Calculated properties

- Ti3Mn3InAs (space group Amm2): LDA (remark: doubtful: it includes the strain energy of another functional's geometry) formation energy -0.11 eV/atom
- ZrTiN (space group Cmmm), -1% uniaxial strain parallel to [010]: PET-OMAD-S (machine-learned potential) volume 13.7 Å³/atom
- Sr2SnTiO6 (space group Fm-3m), at 5 GPa: GGA-PBEsol (remark: doubtful) hole mass (harmonic mean over directions) 1.051 m_e
- Na3Ba3BiP2 (space group P-6), shear strain of +1.8% between the [0001] and [11-20] directions: GGA-PBEsol mean distance to the nearest neighbour 3.144 Å, shortest distance from P to its first shell of neighbours 3.028 Å, longest distance from P to its first shell of neighbours 3.388 Å
- Bi2O2Se (space group I4/mmm), +4.5% uniaxial strain along [001]: LDA volume 18.2 Å³/atom [measured: unstrained Bi2O2Se (I4/mmm): volume 18.49 Å³/atom (diffraction)]
- LiFe2BiO4 (space group P4/nmm): r²SCAN largest spin moment on one atom 3.590 μB
- anatase TiO2, biaxial ε_∥ = -3%, (110) plane: LDA volume 10.8 Å³/atom [measured: unstrained TiO2 (I41/amd): volume 11.36 Å³/atom (diffraction)]
- SnSi3C4 (space group P3m1), -3% biaxial strain in the (0001) plane: GFN1-xTB (tight binding) volume 11.2 Å³/atom
- fcc W: GGA-PBEsol volume 16.0 Å³/atom [measured: W (Im-3m): volume 15.85 Å³/atom (298 K, diffraction)]
- ordered Hf0.25Ti0.75Si (space group Pmmm): GGA-PBE (remark: doubtful: the k-mesh, or the interpolation on it, may be too coarse) density of states within about 0.2 eV of the Fermi level 0.555 states/eV per atom
- Al3PAs2 (space group Cmc21): optB86b-vdW calculated band gap 1.81 eV
- Mg4TiSiO8 (space group P3m1): rigid-ion Morse (force field) (remark: without LO-TO splitting) highest zone-center phonon 880 cm-1
- GaAlN2 (space group P3m1): HSE (remark: doubtful: the result may owe much to the strain of another method's geometry) calculated band gap 4.47 eV
- Ge2N2O (space group Cmc21): PBE0@PBE calculated band gap 5.07 eV
- CdTiCl6, sheet, +2.4% biaxial strain in its plane: GGA-PBE lowest optical phonon at the zone centre (negative if imaginary) 36.98 cm⁻¹
- ordered VS1.75Se0.25 (space group R3m): GGA-PBE volume 18.1 Å³/atom
- PbTiO2Se (space group P4mm): GGA-PBEsol density 6.987 g/cm³, mean distance to the nearest neighbour 2.164 Å, lattice constant a 3.820 Å, lattice constant c 5.962 Å, mean distance from the Se site to its first shell of neighbours 2.383 Å
- ordered Sn0.125Ge0.875 (space group Amm2), -2% uniaxial strain parallel to [100]: optB88-vdW volume 25.8 Å³/atom
- Mn2YNbO6 (space group Cc): MACE-MPA-0 (machine-learned potential) lowest optical phonon at the zone centre (negative if imaginary) 79.03 cm⁻¹
- H-LaBO3 (space group P21/m), +2% uniaxial strain along [001], other dimensions held: PBE+D3 hole mass (harmonic mean over directions) 1.443 m_e, energy relative to the unstrained cell 1.849 meV/atom, uniaxial stress, positive in tension 2.259 GPa
- MgCdHgTe3 (space group P3m1): PBEsol+D3(BJ) formation energy -0.36 eV/atom
- Bi8Te9 (space group R-3m), +1.5% uniaxial strain parallel to [11-20]: PBE+D3(BJ) energy relative to the unstrained cell 1.060 meV/atom, uniaxial stress, positive in tension 0.675 GPa
- ScAl4BN6 (space group P3m1), external pressure of 4.5 GPa: GGA-PBE calculated band gap 2.42 eV
- Zr4AlN3 (space group P63/mmc): r²SCAN volume 14.2 Å³/atom
- CaCu5-type LaCo5, biaxial ε_∥ = -0.75%, (0001) plane: MACE-MPA-0 (machine-learned potential) energy relative to the unstrained cell 0.770 meV/atom, mean in-plane stress, positive in tension -1.145 GPa
- MgPbN2 (space group R-3m): WC formation energy -0.03 eV/atom
- Sc2AgTiN4 (space group P-6m2): GGA-PBEsol density of states within about 0.2 eV of the Fermi level 0.202 states/eV per atom
- Ga2AsBi (space group P-4m2), same cell size and shape as Ga2AsSb: GGA-PBEsol (remark: doubtful) shear modulus (Hill average) 24.21 GPa, Young's modulus (Hill average) 64.72 GPa, elastic constant C11 99.01 GPa, elastic constant C12 46.86 GPa, elastic constant C13 52.21 GPa, elastic constant C33 93.61 GPa
- SnCdSeTe (space group P4/mmm): PET-MAD-S 1.6 (machine-learned potential) shear modulus (Hill average) 25.82 GPa, Young's modulus (Hill average) 66.18 GPa, elastic constant C11 94.51 GPa, elastic constant C12 47.23 GPa, elastic constant C13 21.27 GPa, elastic constant C33 90.28 GPa
- Ga4Al2SbPAs4 (space group C2), biaxial ε_∥ = -1%, (001) plane: PET-MAD-S 1.6+D3(BJ) (machine-learned potential) energy relative to the unstrained cell 1.537 meV/atom, mean in-plane stress, positive in tension -1.084 GPa
- NaFeO2 (space group C2/m), biaxial ε_∥ = -0.5%, (100) plane: GGA-PBE magnetic moment 0.00 μB/atom [measured: unstrained NaFeO2 (R-3m): saturation moment per atom 1.25 μB (in a saturating field, pulsed-field magnetization to 25 T)]
- GaS (space group R3m), +3.6% uniaxial strain parallel to [0001]: PBE+D3(BJ) lattice constant a 3.581 Å, lattice constant c 23.85 Å, density 3.828 g/cm³, mean distance to the nearest neighbour 2.342 Å, shortest distance from S to its first shell of neighbours 2.342 Å, longest distance from S to its first shell of neighbours 2.342 Å [measured: unstrained GaS (3-layer polytype, R3m): a = 3.601, c = 23.38 Å (powder, X-ray diffraction); unstrained GaS (P63/mmc): density 3.86 g/cm³ (298 K)]